Relaxed structures from a DFT study of Zr on Sb's site in Sb2S3 (Pnma)

They can include metastable forms and reference structures, such as a clean host or a free molecule. Learned potentials proposed many of the starting structures, and made any amorphous part.

A periodic cell (S36Sb23Zr, charge +1), relaxed in r2SCAN+rVV10 with forces of up to 0.11 eV/Å left:
60
Lattice="0 0 -11.2231 0 -11.4668 0 -11.522 0 0" pbc="T T T"
Zr -11.519 -10.571 -11.052
Sb -9.627 -7.012 -10.554
Sb -5.72 -6.953 -10.455
Sb -1.812 -7.037 -10.538
S -1.799 -1.262 -10.265
S -9.919 -1.167 -10.329
S -5.77 -1.443 -10.13
S -9.671 -9.307 -9.56
S -1.806 -9.329 -9.548
S -5.74 -9.228 -9.492
Sb -0.023 -2.439 -8.936
S -11.496 -6.292 -8.757
S -7.699 -6.318 -8.773
S -3.771 -6.342 -8.762
Sb -3.848 -2.425 -8.825
Sb -7.62 -2.449 -8.737
S -7.775 -0.389 -7.381
S -3.812 -0.404 -7.381
S -0.031 -0.486 -7.343
Sb -7.662 -8.271 -7.176
Sb -3.801 -8.293 -7.158
Sb -11.485 -8.25 -7.14
S -5.824 -3.264 -6.937
S -9.611 -3.393 -6.604
S -1.94 -3.393 -6.618
S -9.562 -7.151 -5.907
S -5.724 -7.204 -5.935
S -1.885 -7.162 -5.904
Sb -5.811 -1.073 -5.655
Sb -9.665 -1.122 -5.576
Sb -1.962 -1.129 -5.592
Sb -0.025 -4.495 -4.957
Sb -3.828 -4.564 -4.787
Sb -7.74 -4.544 -4.814
S -11.51 -10.03 -4.56
S -3.803 -10.051 -4.51
S -7.69 -10.048 -4.52
S -3.941 -2.248 -3.957
S -0.023 -2.266 -3.887
S -7.641 -2.246 -3.93
Sb -5.752 -8.97 -3.268
Sb -9.622 -8.967 -3.207
Sb -1.871 -8.981 -3.205
S -9.59 -5.168 -3.155
S -1.966 -5.17 -3.155
S -5.766 -5.197 -3.083
S -5.749 -11.006 -1.772
S -9.674 -10.986 -1.705
S -1.816 -11.004 -1.689
Sb -9.605 -3.146 -1.593
Sb -1.939 -3.146 -1.575
Sb -5.769 -3.186 -1.54
S -11.492 -8.226 -0.963
S -7.673 -8.101 -1.017
S -3.815 -8.099 -1.019
S -0.011 -4.282 -0.393
S -3.809 -4.257 -0.294
S -7.716 -4.249 -0.302
Sb -7.678 -10.359 -0.018
Sb -3.849 -10.353 -0.023

A periodic cell (S36Sb23Zr, charge -1), relaxed in r2SCAN+rVV10 with forces of up to 0.10 eV/Å left:
60
Lattice="0 0 -11.2231 0 -11.4668 0 -11.522 0 0" pbc="T T T"
Zr -0.014 -10.596 -11.08
Sb -9.687 -6.969 -10.597
Sb -1.829 -6.974 -10.58
Sb -5.753 -6.897 -10.456
S -5.771 -1.203 -10.4
S -9.876 -1.029 -10.361
S -1.678 -1.037 -10.313
S -9.69 -9.269 -9.602
S -1.837 -9.273 -9.591
S -5.767 -9.187 -9.535
Sb -11.518 -2.34 -9.085
Sb -7.251 -2.633 -9
Sb -4.314 -2.627 -8.954
S -11.516 -6.297 -8.772
S -7.716 -6.302 -8.772
S -3.806 -6.329 -8.758
S -7.54 -0.656 -7.298
S -4.002 -0.653 -7.3
S -11.501 -0.513 -7.268
Sb -11.505 -8.28 -7.177
Sb -7.679 -8.283 -7.211
Sb -3.822 -8.308 -7.192
S -1.933 -3.526 -6.55
S -9.559 -3.533 -6.522
S -5.755 -3.566 -6.229
S -9.588 -7.151 -5.956
S -5.742 -7.193 -5.973
S -1.898 -7.162 -5.963
Sb -9.571 -1.25 -5.62
Sb -1.935 -1.263 -5.615
Sb -5.766 -1.198 -5.484
Sb -11.52 -4.559 -4.845
Sb -7.697 -4.625 -4.722
Sb -3.826 -4.625 -4.723
S -7.729 -9.984 -4.554
S -3.823 -9.992 -4.556
S -0.018 -9.996 -4.588
S -0.002 -2.286 -3.855
S -7.744 -2.374 -3.692
S -3.758 -2.365 -3.708
Sb -9.652 -8.904 -3.266
Sb -5.779 -8.898 -3.313
Sb -1.901 -8.909 -3.269
S -5.738 -5.29 -2.981
S -9.665 -5.227 -2.97
S -1.839 -5.234 -2.969
S -9.692 -10.926 -1.765
S -5.765 -10.931 -1.845
S -1.849 -10.932 -1.759
Sb -9.616 -3.167 -1.563
Sb -5.743 -3.185 -1.609
Sb -1.894 -3.181 -1.544
S -7.689 -8.016 -1.079
S -3.844 -8.02 -1.068
S -0.004 -8.163 -0.968
S -7.654 -4.225 -0.262
S -11.507 -4.238 -0.163
S -3.833 -4.236 -0.247
Sb -7.703 -10.279 -0.089
Sb -3.843 -10.288 -0.092

A periodic cell (S36Sb23Zr, atomic moments summing to 0.5 μB), relaxed in r2SCAN+rVV10:
60
Lattice="0 0 -11.2231 0 -11.4668 0 -11.522 0 0" pbc="T T T"
Zr -0.083 -10.45 -11.11
Sb -1.884 -7 -10.555
Sb -9.687 -6.948 -10.553
S -10.166 -1.024 -10.57
Sb -5.776 -6.933 -10.459
S -1.929 -1.314 -10.194
S -5.743 -1.435 -10.127
S -9.729 -9.262 -9.587
S -1.864 -9.299 -9.56
S -5.795 -9.213 -9.503
Sb -11.5 -2.4 -9.02
Sb -7.614 -2.565 -8.852
Sb -3.836 -2.464 -8.869
S -7.737 -6.31 -8.767
S -3.825 -6.325 -8.75
S -0.028 -6.286 -8.766
S -7.641 -0.538 -7.355
S -11.466 -0.496 -7.338
S -3.788 -0.483 -7.327
Sb -7.695 -8.28 -7.192
Sb -3.847 -8.29 -7.173
Sb -0.004 -8.263 -7.156
S -9.543 -3.446 -6.564
S -5.677 -3.419 -6.609
S -1.858 -3.427 -6.584
S -5.763 -7.194 -5.947
S -1.919 -7.163 -5.923
S -9.599 -7.142 -5.948
Sb -9.521 -1.165 -5.601
Sb -5.696 -1.168 -5.587
Sb -1.845 -1.17 -5.587
Sb -11.507 -4.538 -4.881
Sb -7.672 -4.547 -4.835
Sb -3.824 -4.55 -4.831
S -0.02 -9.992 -4.572
S -7.732 -10.002 -4.545
S -3.846 -10.023 -4.529
S -11.475 -2.292 -3.844
S -7.616 -2.288 -3.846
S -3.787 -2.288 -3.822
Sb -9.641 -8.875 -3.275
Sb -5.789 -8.936 -3.28
Sb -1.921 -8.956 -3.231
S -9.549 -5.205 -3.106
S -5.708 -5.207 -3.07
S -1.873 -5.205 -3.095
S -5.81 -10.982 -1.797
S -9.719 -10.882 -1.767
S -1.88 -10.982 -1.703
Sb -9.56 -3.181 -1.606
Sb -1.873 -3.191 -1.6
Sb -5.701 -3.202 -1.538
S -7.709 -8.056 -1.03
S -3.873 -8.08 -1.033
S -0.021 -8.109 -1.001
S -11.444 -4.271 -0.292
S -7.65 -4.258 -0.287
S -3.759 -4.272 -0.271
Sb -7.792 -10.324 -0.055
Sb -3.948 -10.338 -0.042

A periodic cell (S36Sb23Zr, charge +1), relaxed in r2SCAN+rVV10 with forces of up to 0.12 eV/Å left:
60
Lattice="0 0 -11.2231 0 -11.4668 0 -11.522 0 0" pbc="T T T"
Sb -5.756 -6.93 -10.478
Sb -9.659 -6.92 -10.25
Sb -1.828 -6.921 -10.248
S -9.585 -1.374 -10.232
S -5.786 -1.427 -10.187
S -1.986 -1.374 -10.239
S -5.758 -9.247 -9.582
S -9.693 -9.187 -9.217
S -1.821 -9.19 -9.215
Sb -7.713 -2.509 -8.909
Sb -3.845 -2.506 -8.912
Sb -0.02 -2.305 -8.946
S -3.893 -6.274 -8.654
S -7.625 -6.278 -8.646
S -11.513 -6.377 -8.512
S -7.691 -0.496 -7.38
S -3.862 -0.494 -7.383
S -0.012 -0.231 -7.379
Zr -0.001 -8.738 -7.254
Sb -7.62 -8.34 -7.176
Sb -3.889 -8.328 -7.191
S -9.641 -3.355 -6.668
S -1.893 -3.348 -6.665
S -5.769 -3.41 -6.64
S -9.63 -7.461 -6.013
S -1.865 -7.446 -6.021
S -5.746 -7.187 -5.821
Sb -5.78 -1.14 -5.662
Sb -9.571 -1.151 -5.564
Sb -1.988 -1.148 -5.567
Sb -7.679 -4.53 -4.912
Sb -3.835 -4.528 -4.9
Sb 0 -4.528 -4.928
S 0 -9.939 -4.748
S -7.661 -10.047 -4.495
S -3.899 -10.024 -4.498
S -7.704 -2.266 -3.908
S -3.835 -2.263 -3.9
S -0.01 -2.282 -3.891
Sb -9.596 -8.87 -3.361
Sb -1.957 -8.861 -3.376
Sb -5.791 -8.819 -3.323
S -9.616 -5.212 -3.164
S -1.908 -5.209 -3.161
S -5.76 -5.14 -3.17
S -9.663 -10.942 -1.878
S -1.869 -10.938 -1.88
S -5.764 -10.936 -1.767
Sb -9.603 -3.247 -1.578
Sb -1.906 -3.24 -1.572
Sb -5.755 -3.188 -1.526
S -7.758 -8.02 -0.976
S -3.764 -8.013 -0.997
S 0.001 -8.002 -0.934
S -11.511 -4.305 -0.258
S -7.661 -4.331 -0.319
S -3.836 -4.325 -0.316
Sb -0.006 -10.329 -0.187
Sb -7.64 -10.297 -0.085
Sb -3.875 -10.292 -0.102

A periodic cell (S36Sb23Zr, charge -1), relaxed in r2SCAN+rVV10:
60
Lattice="0 0 -11.2231 0 -11.4668 0 -11.522 0 0" pbc="T T T"
Sb -5.822 -6.963 -10.427
Sb -1.844 -6.955 -10.293
Sb -9.632 -6.957 -10.196
S -1.96 -1.573 -10.181
S -9.634 -1.507 -10.199
S -5.805 -1.534 -10.149
S -5.834 -9.261 -9.46
S -9.71 -9.154 -9.002
S -1.758 -9.11 -9
Sb -7.736 -2.617 -8.901
Sb -3.871 -2.637 -8.875
Sb -0.008 -2.631 -8.927
S -7.605 -6.277 -8.575
S -3.936 -6.27 -8.636
S -11.508 -6.172 -8.472
S -0.02 -0.573 -7.468
S -7.704 -0.553 -7.425
S -3.844 -0.579 -7.425
Sb -3.831 -8.346 -7.302
Zr -11.427 -8.406 -7.246
Sb -7.691 -8.389 -7.063
S -9.617 -3.422 -6.607
S -5.779 -3.433 -6.627
S -1.915 -3.446 -6.629
S -1.981 -7.243 -5.968
S -9.552 -7.189 -5.919
S -5.696 -7.124 -5.848
Sb -1.906 -1.168 -5.671
Sb -9.575 -1.067 -5.659
Sb -5.755 -1.172 -5.629
S -11.426 -9.921 -5.164
Sb -11.501 -4.523 -4.877
Sb -7.724 -4.518 -4.893
Sb -3.856 -4.553 -4.832
S -7.788 -10.063 -4.656
S -3.904 -10.118 -4.628
S -3.857 -2.264 -3.892
S -0.025 -2.283 -3.863
S -7.691 -2.246 -3.9
Sb -9.68 -8.95 -3.653
Sb -2.444 -8.324 -3.66
Sb -5.358 -8.351 -3.633
S -9.599 -5.188 -3.13
S -5.778 -5.16 -3.108
S -1.927 -5.184 -3.121
S -9.755 -10.966 -1.97
S -1.929 -10.963 -1.836
S -5.645 -10.883 -1.703
Sb -9.595 -3.189 -1.575
Sb -5.755 -3.196 -1.503
Sb -1.911 -3.179 -1.521
S -7.797 -8.017 -0.867
S 0.001 -7.999 -0.777
S -3.682 -8.047 -0.709
Sb -0.023 -10.424 -0.307
S -3.829 -4.354 -0.307
S -11.501 -4.337 -0.343
S -7.685 -4.339 -0.311
Sb -3.753 -10.443 -0.113
Sb -7.492 -10.308 -0.092

A periodic cell (S36Sb23Zr, charge -3), relaxed in r2SCAN+rVV10:
60
Lattice="0 0 -11.2231 0 -11.4668 0 -11.522 0 0" pbc="T T T"
Sb -5.659 -6.914 -10.355
S -9.59 -1.514 -10.288
S -1.886 -1.432 -10.335
Sb -1.959 -6.729 -10.205
S -5.809 -1.553 -10.199
Sb -9.639 -6.923 -10.127
S -5.8 -9.268 -9.54
Sb -0.055 -2.862 -9.448
S -1.802 -9.109 -9.321
S -9.802 -9.201 -9.213
Sb -3.798 -2.737 -9.074
Sb -7.719 -2.596 -8.826
S -3.908 -6.267 -8.655
S -0.034 -6.353 -8.47
S -7.67 -6.337 -8.542
S -3.767 -0.569 -7.642
S -7.676 -0.464 -7.546
S -0.042 -0.073 -7.5
Zr -0.218 -8.824 -7.169
Sb -7.696 -8.398 -6.982
Sb -3.243 -9.073 -6.78
S -5.654 -3.382 -6.845
S -9.711 -3.269 -6.809
S -1.874 -3.326 -6.653
S -9.747 -7.537 -5.961
S -1.834 -7.228 -5.966
Sb -1.851 -0.902 -5.895
Sb -5.706 -1.135 -5.792
S -6.02 -7.164 -5.652
Sb -9.571 -1.066 -5.72
Sb -11.468 -4.388 -4.955
Sb -7.633 -4.599 -4.928
Sb -3.777 -4.391 -4.898
S -0.097 -9.923 -4.594
S -7.657 -10.076 -4.447
S -3.903 -9.991 -4.433
S -7.635 -2.149 -4.253
S -11.435 -2.137 -4.001
S -3.898 -2.141 -3.974
Sb -5.88 -8.604 -3.509
Sb -9.631 -8.852 -3.228
Sb -1.885 -8.792 -3.166
S -9.441 -5.065 -3.198
S -1.862 -5.104 -3.19
S -5.859 -4.997 -3.17
S -9.679 -10.974 -1.849
S -1.947 -10.897 -1.808
S -5.768 -10.916 -1.718
Sb -1.955 -3.161 -1.527
Sb -9.152 -3 -1.518
Sb -6.159 -2.974 -1.425
S -0.018 -8.029 -1.132
S -7.83 -8.07 -0.981
S -3.804 -7.993 -0.893
S -0.117 -4.359 -0.25
S -3.696 -4.313 -0.289
Sb -7.653 -10.322 -0.092
Sb -0.059 -10.258 -0.094
S -7.682 -4.497 -0.136
Sb -3.984 -10.285 -0.003

A periodic cell (S36Sb23Zr, charge -2, atomic moments summing to 0.5 μB), relaxed in r2SCAN+rVV10 with forces of up to 0.10 eV/Å left:
60
Lattice="0 0 -11.2231 0 -11.4668 0 -11.522 0 0" pbc="T T T"
Sb -5.823 -6.975 -10.424
Sb -1.866 -6.868 -10.32
Sb -9.669 -6.916 -10.218
S -5.804 -1.563 -10.157
S -1.956 -1.587 -10.193
S -9.64 -1.521 -10.209
S -5.833 -9.26 -9.44
S -9.7 -9.137 -9.029
S -1.787 -9.102 -8.996
Sb -3.87 -2.665 -8.882
Sb -7.747 -2.637 -8.894
Sb -0.001 -2.645 -8.917
S -7.625 -6.275 -8.574
S -3.91 -6.274 -8.641
S -0.007 -6.218 -8.503
S -7.709 -0.551 -7.455
S -3.847 -0.584 -7.451
S -0.018 -0.555 -7.481
Zr -11.476 -8.523 -7.27
Sb -3.778 -8.382 -7.308
Sb -7.728 -8.385 -7.069
S -5.788 -3.428 -6.655
S -9.617 -3.407 -6.624
S -1.912 -3.426 -6.647
S -1.951 -7.241 -5.969
S -9.594 -7.224 -5.91
S -5.692 -7.119 -5.859
Sb -5.757 -1.167 -5.654
Sb -1.905 -1.141 -5.689
Sb -9.568 -1.037 -5.659
S -11.469 -9.955 -5.103
Sb -11.516 -4.505 -4.889
Sb -7.734 -4.517 -4.907
Sb -3.863 -4.55 -4.82
S -7.786 -10.088 -4.66
S -3.894 -10.106 -4.608
S -0.026 -2.258 -3.888
S -7.691 -2.236 -3.924
S -3.865 -2.243 -3.917
Sb -9.673 -8.947 -3.673
Sb -5.338 -8.299 -3.653
Sb -2.435 -8.309 -3.658
S -9.602 -5.171 -3.144
S -1.931 -5.157 -3.128
S -5.778 -5.122 -3.109
S -9.751 -10.966 -1.949
S -1.928 -10.957 -1.822
S -5.659 -10.9 -1.687
Sb -9.585 -3.171 -1.572
Sb -1.915 -3.153 -1.48
Sb -5.761 -3.134 -1.495
S -7.783 -8.016 -0.86
S -0.005 -7.977 -0.805
S -3.71 -8.045 -0.71
Sb -0.02 -10.391 -0.299
S -3.818 -4.36 -0.31
S -11.498 -4.343 -0.349
S -7.68 -4.333 -0.33
Sb -3.76 -10.439 -0.104
Sb -7.506 -10.305 -0.084

A periodic cell (S36Sb23Zr, atomic moments summing to 0.6 μB), relaxed in r2SCAN+rVV10 with forces of up to 0.15 eV/Å left:
60
Lattice="0 0 -11.2231 0 -11.4668 0 -11.522 0 0" pbc="T T T"
Sb -5.746 -6.938 -10.484
Sb -9.647 -6.902 -10.247
Sb -1.816 -6.895 -10.242
S -5.786 -1.458 -10.192
S -9.591 -1.41 -10.23
S -1.977 -1.4 -10.227
S -5.773 -9.244 -9.571
S -9.678 -9.173 -9.249
S -1.792 -9.18 -9.221
Sb -0.021 -2.381 -8.952
Sb -7.717 -2.544 -8.91
Sb -3.847 -2.53 -8.911
S -7.614 -6.292 -8.639
S -3.889 -6.277 -8.639
S -11.503 -6.347 -8.526
S -7.696 -0.512 -7.41
S -3.867 -0.513 -7.391
S -11.518 -0.311 -7.402
Zr -11.518 -8.745 -7.242
Sb -7.654 -8.316 -7.093
Sb -3.864 -8.31 -7.149
S -9.626 -3.376 -6.659
S -1.897 -3.369 -6.663
S -5.772 -3.421 -6.643
S -9.631 -7.362 -5.986
S -1.858 -7.447 -5.965
S -5.726 -7.178 -5.79
Sb -5.798 -1.148 -5.673
Sb -1.979 -1.154 -5.583
Sb -9.613 -1.113 -5.627
Sb -3.846 -4.558 -4.877
Sb -11.514 -4.549 -4.926
Sb -7.679 -4.533 -4.907
S -11.494 -9.955 -4.8
S -7.664 -10.035 -4.51
S -3.905 -10.039 -4.495
S -7.711 -2.265 -3.918
S -3.829 -2.266 -3.923
S -0.012 -2.289 -3.91
Sb -9.626 -8.855 -3.424
Sb -1.973 -8.868 -3.365
Sb -5.788 -8.822 -3.321
S -9.612 -5.201 -3.161
S -1.912 -5.215 -3.154
S -5.751 -5.152 -3.149
S -9.67 -10.914 -1.883
S -1.87 -10.927 -1.855
S -5.775 -10.936 -1.76
Sb -9.597 -3.212 -1.598
Sb -1.903 -3.226 -1.581
Sb -5.751 -3.177 -1.532
S -7.745 -8.009 -0.994
S -3.779 -8.011 -0.975
S -0.011 -7.974 -0.926
S -11.507 -4.287 -0.284
S -7.663 -4.32 -0.342
S -3.828 -4.322 -0.322
Sb -11.519 -10.291 -0.149
Sb -7.667 -10.278 -0.089
Sb -3.891 -10.286 -0.08

A periodic cell (S36Sb23Zr, charge +2, atomic moments summing to 0.7 μB), relaxed in r2SCAN+rVV10 with forces of up to 0.15 eV/Å left:
60
Lattice="0 0 -11.2231 0 -11.4668 0 -11.522 0 0" pbc="T T T"
Sb -5.767 -6.945 -10.464
Sb -9.664 -6.958 -10.228
Sb -1.849 -6.975 -10.227
S -9.58 -1.37 -10.243
S -5.782 -1.426 -10.192
S -1.986 -1.37 -10.249
S -5.763 -9.254 -9.566
S -9.693 -9.225 -9.235
S -1.832 -9.234 -9.223
Sb -7.715 -2.502 -8.908
Sb -3.838 -2.5 -8.911
Sb -0.019 -2.276 -8.946
S -3.865 -6.303 -8.651
S -7.657 -6.297 -8.643
S -11.52 -6.419 -8.495
S -7.691 -0.486 -7.379
S -3.858 -0.486 -7.382
S -0.01 -0.19 -7.385
Zr -0.001 -8.832 -7.251
Sb -7.634 -8.38 -7.168
Sb -3.892 -8.381 -7.178
S -9.643 -3.347 -6.673
S -1.886 -3.341 -6.672
S -5.768 -3.404 -6.645
S -9.67 -7.468 -6.043
S -1.846 -7.484 -6.046
S -5.757 -7.182 -5.865
Sb -5.782 -1.131 -5.677
Sb -2.002 -1.16 -5.55
Sb -9.563 -1.162 -5.546
Sb -7.684 -4.523 -4.922
Sb -3.834 -4.522 -4.913
Sb 0 -4.531 -4.937
S -11.516 -9.958 -4.725
S -7.657 -10.017 -4.51
S -3.894 -10.019 -4.508
S -7.708 -2.258 -3.911
S -3.828 -2.257 -3.904
S -0.008 -2.288 -3.882
Sb -9.595 -8.86 -3.356
Sb -1.94 -8.863 -3.38
Sb -5.775 -8.812 -3.332
S -9.612 -5.214 -3.173
S -1.905 -5.211 -3.173
S -5.757 -5.127 -3.188
S -9.649 -10.926 -1.876
S -1.879 -10.93 -1.879
S -5.767 -10.908 -1.769
Sb -9.601 -3.258 -1.584
Sb -1.895 -3.251 -1.581
Sb -5.749 -3.197 -1.516
S -7.771 -8.01 -0.957
S -3.756 -8 -0.963
S -0.008 -8.004 -0.941
S -11.505 -4.317 -0.26
S -7.655 -4.337 -0.323
S -3.826 -4.332 -0.319
Sb -0.011 -10.339 -0.181
Sb -7.654 -10.31 -0.07
Sb -3.88 -10.307 -0.083

A periodic cell (S36Sb23Zr, atomic moments summing to 0.5 μB), relaxed in r2SCAN+rVV10:
60
Lattice="0 0 -11.2231 0 -11.4668 0 -11.522 0 0" pbc="T T T"
Zr -11.412 -10.526 -11.063
Sb -9.593 -7.009 -10.552
Sb -1.772 -6.981 -10.526
S -1.442 -1.039 -10.497
Sb -5.68 -6.93 -10.426
S -9.678 -1.263 -10.194
S -5.838 -1.44 -10.078
S -1.75 -9.284 -9.559
S -9.618 -9.301 -9.538
S -5.704 -9.212 -9.471
Sb -0.042 -2.373 -8.97
Sb -3.953 -2.589 -8.873
Sb -7.734 -2.457 -8.802
S -11.451 -6.289 -8.743
S -7.661 -6.311 -8.74
S -3.741 -6.345 -8.73
S -7.799 -0.459 -7.3
S -3.906 -0.549 -7.346
S -0.076 -0.49 -7.295
Sb -7.628 -8.278 -7.178
Sb -3.778 -8.316 -7.157
Sb -11.453 -8.254 -7.127
S -5.907 -3.386 -6.654
S -9.683 -3.422 -6.542
S -1.971 -3.448 -6.543
S -9.534 -7.162 -5.893
S -5.689 -7.219 -5.922
S -1.863 -7.155 -5.92
Sb -5.876 -1.154 -5.591
Sb -2.075 -1.167 -5.582
Sb -9.729 -1.161 -5.529
Sb -0.05 -4.532 -4.872
Sb -3.873 -4.556 -4.794
Sb -7.74 -4.542 -4.807
S -11.497 -10.008 -4.539
S -7.667 -10.041 -4.501
S -3.773 -10.025 -4.508
S -3.938 -2.279 -3.853
S -7.75 -2.285 -3.803
S -0.072 -2.303 -3.798
Sb -5.733 -8.96 -3.258
Sb -9.592 -8.972 -3.194
Sb -1.869 -8.897 -3.244
S -9.637 -5.216 -3.074
S -2.007 -5.195 -3.088
S -5.805 -5.2 -3.046
S -5.688 -10.996 -1.762
S -9.615 -11 -1.687
S -1.78 -10.902 -1.726
Sb -9.627 -3.203 -1.583
Sb -1.937 -3.162 -1.579
Sb -5.813 -3.199 -1.498
S -11.455 -8.159 -0.958
S -7.625 -8.086 -1.006
S -3.784 -8.066 -1.001
S -0.061 -4.286 -0.311
S -7.736 -4.284 -0.241
S -3.862 -4.235 -0.236
Sb -7.566 -10.337 0
Sb -3.72 -10.336 -0.03

A periodic cell (S72Sb47Zr, charge +1), relaxed in r2SCAN+rVV10:
120
Lattice="0 11.4668 -11.2231 0 -11.4668 -11.2231 -11.522 0 -11.2231" pbc="T T T"
Sb -9.614 -1.157 -28.026
S -7.686 1.447 -27.005
S -7.643 -2.264 -26.36
S -11.513 -2.285 -26.31
Sb -9.598 2.547 -25.72
S -9.578 -5.191 -25.563
S -9.6 6.25 -25.583
S -9.622 0.52 -24.217
S -5.792 0.499 -24.225
Sb -9.587 -3.175 -23.988
Sb -5.762 -3.213 -24.006
S -7.683 3.441 -23.462
S -11.504 -8.179 -23.434
S -11.518 3.466 -23.445
S -11.505 -4.313 -22.794
S -7.674 -4.306 -22.75
S -7.75 7.229 -22.765
Sb -3.872 1.121 -22.492
Sb -7.704 1.186 -22.462
Sb -9.663 -7.001 -21.766
Sb -9.571 4.581 -21.703
Sb -5.703 4.553 -21.682
S -10.062 10.368 -21.646
S -9.592 -1.45 -21.423
S -5.782 -1.44 -21.36
S -1.935 -1.324 -21.443
S -9.711 -9.297 -20.795
S -1.819 2.128 -20.8
S -9.586 2.326 -20.696
S -5.743 2.271 -20.729
Sb -11.498 -2.553 -20.155
Sb -7.692 -2.546 -20.115
S -7.748 -6.316 -19.971
Sb -3.889 -2.47 -20.046
S -3.766 5.13 -19.986
S -7.625 5.227 -19.95
S -3.865 -6.244 -19.928
S -11.515 5.249 -19.947
Sb -7.52 8.955 -19.905
S -11.5 -0.521 -18.636
S -7.711 -0.521 -18.599
S -3.83 -0.462 -18.568
S -7.748 11.057 -18.638
S -0.042 -0.482 -18.545
Sb -7.686 -8.289 -18.402
Sb -11.511 3.235 -18.429
Sb -7.677 3.206 -18.422
Sb -3.838 3.17 -18.39
Sb -0.003 3.182 -18.369
S -5.871 8.14 -18.102
S -5.728 -3.394 -17.908
S -9.61 -3.445 -17.827
S -1.923 -3.417 -17.801
S -9.612 8.049 -17.814
S -5.784 -7.199 -17.155
S -9.575 4.32 -17.163
S -5.73 4.273 -17.153
S -9.619 -7.168 -17.146
S -1.919 -7.175 -17.137
S -1.921 4.297 -17.142
Sb -9.616 -1.156 -16.852
Sb -5.733 10.356 -16.902
Sb -5.778 -1.162 -16.836
Sb -1.931 -1.153 -16.782
Sb -11.494 -4.525 -16.185
Sb -3.828 -4.563 -16.07
Sb -0.039 -4.541 -16.117
Sb -7.764 6.909 -16.052
Sb -7.676 -4.587 -16.034
Sb -3.812 6.851 -15.997
S -3.819 -10.052 -15.758
S -11.496 1.427 -15.799
S -7.691 1.439 -15.765
S -3.836 1.446 -15.764
S -0.006 1.466 -15.777
S -3.921 9.192 -15.215
S -7.668 -2.299 -15.101
S -3.871 -2.299 -15.08
Sb -1.873 -8.996 -14.475
Sb -5.747 -8.943 -14.519
Sb -9.612 2.533 -14.492
Sb -5.768 2.526 -14.502
Sb -1.925 2.55 -14.49
S -5.771 -5.228 -14.309
S -1.927 -5.214 -14.343
S -5.755 6.241 -14.305
S -1.984 6.272 -14.347
S -9.665 0.536 -12.955
S -5.746 0.499 -12.984
S -1.909 0.526 -12.983
S -1.828 -11.001 -12.921
Sb -9.631 -3.169 -12.877
Sb -5.788 -3.205 -12.774
Sb -1.928 -3.195 -12.804
Sb -1.947 8.306 -12.788
S -3.826 -8.089 -12.265
S -7.683 3.392 -12.228
S -3.844 3.435 -12.218
S -0.041 7.191 -11.601
S -3.826 -4.314 -11.543
S -3.833 7.201 -11.503
Sb -7.696 1.119 -11.262
Sb -3.844 1.181 -11.222
Sb -0.006 1.195 -11.244
Zr -0.017 -10.521 -11.091
Sb -1.835 -7.04 -10.566
Sb -1.923 4.581 -10.458
Sb -5.793 4.544 -10.447
S -1.858 -1.442 -10.217
S -5.699 -1.507 -10.135
S -5.774 2.273 -9.471
S -1.92 2.318 -9.461
Sb -0.051 9.073 -8.966
Sb -3.746 -2.565 -8.938
S -0.011 -6.321 -8.761
S -3.787 -0.51 -7.432
Sb -3.829 3.198 -7.203
S -1.901 -3.441 -6.639
Sb -1.909 -1.157 -5.684
S -0.02 -2.306 -3.884
